Computed values

According to EAM (force field), CoNi$_{3}$Ag$_{2}$ (P2/m, #10) has a bulk modulus B$_{0}$ of 129 GPa. According to rMS-RPBEl, SrFeCoSi2 (F222) has a D(E) averaged from about 0.4 eV below to about 0.4 eV above E$_{F}$ of 0.592 states/eV per atom. According to rVV10, Sn2TaSe4Te2 (C2/m) (-1% biaxial strain in the (001) plane) (remark: without LO-TO splitting) has a maximum zone-center phonon frequency (no LO-TO splitting) of 193 cm^-1. According to GFN1-xTB (tight binding), SnBi2Se2Te2 (R3m) (+1.6% biaxial strain in the (0001) plane) has a cell volume per atom of 26.8 Å3/atom. At the r2SCAN level, TaCdAg (P4/nmm, #129) shows a (ρλ)_c of 30.32 10⁻¹⁶ Ω m². At the LDA level, Sn$_{2}$CuIn (P4/mmm, #123) shows a D(E) averaged from about 0.2 eV below to about 0.2 eV above E$_{F}$ of 0.433 states/eV per atom and a mean magnitude of the group velocity on the Fermi surface of 10.46 10⁵ m/s. According to PET-OMAD-S (machine-learned potential), Ti$_{2}$GaN (R$\bar{3}$m, #166) (under an applied pressure of 5 GPa) has a wavenumber of the lowest-lying optical phonon at the Brillouin zone centre (negative if imaginary) of 142.1 cm^-1. At the r2SCAN level, AlBP2 (R3m) (+2% uniaxial strain along [0001], other dimensions held) (remark: without LO-TO splitting) shows a maximum zone-center phonon frequency (no LO-TO splitting) of 686 cm^-1. At the r2SCAN level, Hf$_{3}$BN$_{2}$ (Immm, #71) (-2.25% biaxial strain parallel to (001)) shows a D(E) averaged from about 0.2 eV below to about 0.2 eV above E$_{F}$ of 0.219 states/eV per atom and an average in-plane normal stress (+ tensile, − compressive) of -13.04 GPa. According to PBEsol, Ti$_{2}$WIn (P4/mmm, #123) ([110] axis strained uniaxially by +1%) has a wavenumber of the lowest-lying optical phonon at the Brillouin zone centre (negative if imaginary) of 120.1 cm^-1. At the DD-r²SCANH level, CaCd$_{2}$O$_{3}$ (P$\bar{3}$m1, #164) shows a computed bandgap of 2.80 eV. According to r2SCAN, SnSi$_{3}$ (Cmcm, #63) (using the GeSi$_{3}$ cell parameters) has a computed bandgap of 0.28 eV. At the r2SCAN level, Ag$_{4}$SnSb (P4/mmm, #123) (+1% biaxial strain parallel to (110)) (remark: without LO-TO splitting) shows a maximum zone-center phonon frequency (no LO-TO splitting) of 141 cm^-1. According to LDA, WVGe$_{2}$Si$_{2}$ (Amm2, #38) has a D(E) averaged from about 0.2 eV below to about 0.2 eV above E$_{F}$ of 0.352 states/eV per atom. At the PBEsol level, TiIrCoAl (F-43m) (at 8 GPa) shows a wavenumber of the lowest-lying optical phonon at the Brillouin zone centre (negative if imaginary) of 200.0 cm^-1. At the r2SCAN level, ScAlN$_{2}$ (C2/m, #12) shows a formation enthalpy of -1.71 eV per atom. At the MACE-MPA-0+D3(BJ) (machine-learned potential) level, Cd$_{2}$Hg$_{4}$Se$_{3}$S$_{3}$ (P1, #1) shows a cell volume per atom of 27.6 Å3/atom. According to r²SCAN+SOC, Mo5Pt3 (Cmmm) has a D(E) averaged from about 0.2 eV below to about 0.2 eV above E$_{F}$ of 0.693 states/eV per atom. At the r2SCAN level, LaZn$_{2}$Ge$_{2}$ (P$\bar{3}$m1, #164) shows a D(E) averaged from about 0.2 eV below to about 0.2 eV above E$_{F}$ of 0.464 states/eV per atom, a direction-averaged Drude plasma frequency of 4.878 eV, a Drude plasma frequency for light polarized in the basal plane of 4.793 eV, an intraband plasma frequency ω$_{p}$ (E ∥ c) of 5.043 eV, a directionally averaged resistivity–mean free path product of 14.20 10⁻¹⁶ Ω m² and a resistivity–mean free path product in the basal plane of 14.76 10⁻¹⁶ Ω m². At the HSE06 level, Co2TaAl3 (Cmmm) shows a cell volume per atom of 13.3 Å3/atom. At the HISS level, stannite Cu2HgSnSe4 (I-42m) shows a cell volume per atom of 24.5 Å3/atom. Experimentally, Cu2HgSnSe4 (I-42m) has a volume of 24.25 Å³/atom (diffraction). At the LDA level, MnGa2In6 (P-62m) (remark: doubtful) shows a spin polarization near the Fermi level of -44.19 %. At the PET-MAD-S 1.6 (machine-learned potential) level, Cd$_{4}$HgS$_{4}$Se (R3m, #160) shows a wavenumber of the lowest-lying optical phonon at the Brillouin zone centre (negative if imaginary) of 19.60 cm^-1, an average lattice thermal conductivity at 300 K of 1.213 W/(m K), a κ$_{L}$ (⊥ c, 300 K) of 1.599 W/(m K) and a directionally averaged lattice thermal conductivity at 300 K without isotope scattering of 1.238 W/(m K). At the HISS level, B11 TiAu (P4/nmm) shows a wavenumber of the lowest-lying optical phonon at the Brillouin zone centre (negative if imaginary) of 110.1 cm^-1.